{"compound": "hexagonal LiIO3", "system": "at a pressure of 2.5 GPa", "method": "PET-MAD-S 1.6+D3(BJ) (machine-learned potential)", "isotropic average of the lattice thermal conductivity tensor at 300 K [W/m·K]": 3.994, "κ_L perpendicular to c at 300 K [W/m·K]": 3.749, "lattice thermal conductivity in the c direction at 300 K [W/m·K]": 4.482, "κ_l,avg (300 K, no isotope scattering) [W/m·K]": 4.002, "measured": "LiIO3 (P63) at ambient pressure: thermal conductivity = 0.65 W/(m K) (along c, 300 K); LiIO3 (α, P63) at ambient pressure: thermal conductivity = 1.27 W/(m K) (single crystal, in the basal plane)"}
{"compound": "Mn2AlPd9", "space_group": "P-3m1", "method": "DFT (PBEsol)", "density of states within about 0.4 eV of the Fermi energy [states/eV per atom]": 0.848, "degree of spin polarisation around E_F [%]": 7.24, "modulus of rigidity (Hill average) [GPa]": 68.04, "Young's modulus (Voigt–Reuss–Hill average) [GPa]": 182.0, "ω_max(Γ) of the simulation cell [cm^-1]": 246.9, "maximum atom-resolved spin moment [Bohr magnetons]": 3.820}
{"compound": "monoclinic Mg3PBrI2", "space_group": "#6", "method": "DFT (r2SCAN)", "volume per atom [Å³/atom]": 33.1}
{"compound": "rhombohedral ordered Cd0.6Hg0.4Se0.4Te0.6", "space_group": "#160", "method": "HISS", "calculated minimum direct band gap [eV]": 0.470}
{"compound": "V2AlC MAX phase", "space_group": "P63/mmc", "method": "MACE-MPA-0 (machine-learned potential)", "volume per atom [Å³/atom]": 12.1}
{"compound": "cubic Na3TeF", "space_group": "#221", "system": "-1.6% isotropic strain within the (001) plane", "method": "HSE12+SOC", "remark": "without LO-TO splitting", "highest optical phonon frequency at Γ [cm^-1]": 262}
{"compound": "hexagonal MoTe2", "method": "r2SCAN+rVV10", "E_f [eV atom⁻¹]": -0.31, "measured": "MoTe2 (P21/m): formation enthalpy = -84 kJ/mol (powder, 298.15 K, quoted from O'Hare and Hope)"}
{"compound": "cubic Sn6Zr", "space_group": "#225", "method": "AM05", "bulk modulus B_0 [GPa]": 66}
{"compound": "rhombohedral Ge2BiSbSe5", "space_group": "#160", "method": "DFT-LDA", "lowest optical phonon frequency at Γ (imaginary shown as negative) [cm^-1]": 30.41}
{"compound": "CuAl2PS2", "space_group": "I-4m2", "method": "DFT (r2SCAN)", "volume per atom [Å³/atom]": 19.1}
{"compound": "InGa2BN4", "space_group": "Pm", "method": "MACE-MPA-0 (machine-learned potential)", "lowest optical phonon frequency at Γ (imaginary shown as negative) [cm^-1]": -353.1}
{"compound": "trigonal MoRbTeO6", "space_group": "#149", "system": "-0.5% uniaxial deformation along [0001]", "method": "hybrid DFT (HSE06)", "density of states within about 0.2 eV of the Fermi energy [states/eV per atom]": 0.167}
{"compound": "monoclinic PbHgCu2SSe3", "space_group": "#8", "method": "hybrid DFT (HSE06)", "volume per atom [Å³/atom]": 24.7}
{"compound": "Heusler FeCo2Ge", "space_group": "Fm-3m", "system": "+1.6% uniaxial strain along [111]", "method": "AM05+SOC", "density of states within about 0.2 eV of the Fermi energy [states/eV per atom]": 1.087, "maximum atom-resolved spin moment [Bohr magnetons]": 2.800, "maximum on-site orbital magnetic moment (absolute value) [Bohr magnetons]": 0.074}
{"compound": "orthorhombic AgZnCa3Ba", "space_group": "#44", "method": "DFT (PBEsol)", "E_f [eV atom⁻¹]": -0.15}
{"compound": "trigonal GaB2Sb3", "space_group": "#156", "method": "DFT (PBEsol)", "D_calc [g/cc]": 5.989, "mean nearest-neighbour distance [Å]": 2.328, "a [Å]": 3.876, "lattice constant c [Å]": 9.733, "average of the 4 shortest interatomic distances from the B site [Å]": 2.329}
{"compound": "tetragonal CuAgAuPd", "space_group": "#99", "method": "PET-OMAD-S (machine-learned potential)", "bulk modulus B_0 [GPa]": 151}
{"compound": "orthorhombic Al6Ga3ZrHf2", "space_group": "#69", "system": "at a pressure of 2 GPa", "method": "rMS-RPBEl", "volume per atom [Å³/atom]": 17.1}
{"compound": "tetragonal B4P2AsSb", "space_group": "#115", "system": "-4.5% uniaxial deformation along [001]", "method": "DFT (r2SCAN)", "elastic strain energy [meV/atom]": 23.32, "uniaxial tensile stress (negative in compression) [GPa]": -11.79}
{"compound": "CsIn5Bi2", "space_group": "P3m1", "method": "DFT (r2SCAN)", "E_f [eV atom⁻¹]": -0.05}
{"compound": "trigonal Ni2LaMgSi2", "space_group": "#164", "method": "DFT (PBEsol)", "E_f [eV atom⁻¹]": -0.65}
{"compound": "beta-Si3N4", "system": "strained +3.38% in shear between [0001] and [11-20]", "method": "hybrid DFT (HSE06)", "lowest optical phonon frequency at Γ (imaginary shown as negative) [cm^-1]": 183.1}
{"compound": "trigonal AlSiTe3", "space_group": "#162", "system": "in the InSiTe3 lattice", "method": "r2SCAN+rVV10", "remark": "without LO-TO splitting", "highest optical phonon frequency at Γ [cm^-1]": 500}
{"compound": "CaZnOTe", "space_group": "P63mc", "method": "PBEsol+U", "volume per atom [Å³/atom]": 20.7}
{"compound": "AgAlSnS4", "space_group": "I-4", "system": "+1.6% biaxial strain in the (001) plane", "method": "B1WC", "calculated VBM–CBM gap [eV]": 2.61}
{"compound": "triclinic CaSrN2H", "space_group": "#2", "method": "BEEF-vdW", "calculated VBM–CBM gap [eV]": 0.00}
{"compound": "VNb3C2N2", "space_group": "P4/mmm", "method": "DFT (r2SCAN)", "density of states within about 0.2 eV of the Fermi energy [states/eV per atom]": 0.510}
{"compound": "monoclinic ordered Sc0.4In0.2Al0.4N", "space_group": "#12", "method": "PET-OMat-S (machine-learned potential)", "modulus of rigidity (Hill average) [GPa]": 128.2, "Young's modulus (Voigt–Reuss–Hill average) [GPa]": 313.1, "ν_H": 0.221, "isotropic aggregate V_P [km s⁻¹]": 8.361, "shear sound speed (polycrystalline) [km s⁻¹]": 5.002, "Debye temperature derived from elastic moduli [K]": 748.8}
{"compound": "tetragonal RhTa", "space_group": "#123", "method": "DFT (PBEsol)", "density of states within about 0.2 eV of the Fermi energy [states/eV per atom]": 0.743, "average Fermi velocity [10⁵ m/s]": 6.265, "modulus of rigidity (Hill average) [GPa]": 95.25, "Young's modulus (Voigt–Reuss–Hill average) [GPa]": 254.9, "second-order elastic constant C11 [GPa]": 429.0, "second-order elastic constant C12 [GPa]": 149.7}
{"compound": "orthorhombic Ga2STe2", "space_group": "#44", "system": "at a pressure of 6 GPa", "method": "DFT (PBEsol)", "remark": "doubtful", "average ε_∞": 11.51, "n_∞ (orientational average)": 3.393}
{"compound": "cubic V", "space_group": "#229", "system": "+1.5% uniaxial deformation along [111]", "method": "r2SCAN+rVV10", "average Fermi velocity [10⁵ m/s]": 4.110, "direction-averaged Drude plasma frequency [eV]": 8.226, "Drude plasma frequency for light polarized in the basal plane [eV]": 8.187, "ω_p ∥ c [eV]": 8.302, "mean ρ_0 × λ over crystal directions [10⁻¹⁶ Ω m²]": 3.507, "resistivity–mean free path product in the basal plane [10⁻¹⁶ Ω m²]": 3.563, "measured": "unstrained V (Im-3m): plasma energy = 4.92 eV (from infrared Drude fit, optical), plasma energy = 5.29 eV (from infrared Drude fit, optical)"}
{"compound": "tetragonal MnPt", "space_group": "#123", "method": "DFT (PBEsol)", "volume per atom [Å³/atom]": 13.9, "measured": "volume = 14.66 Å³/atom (diffraction)"}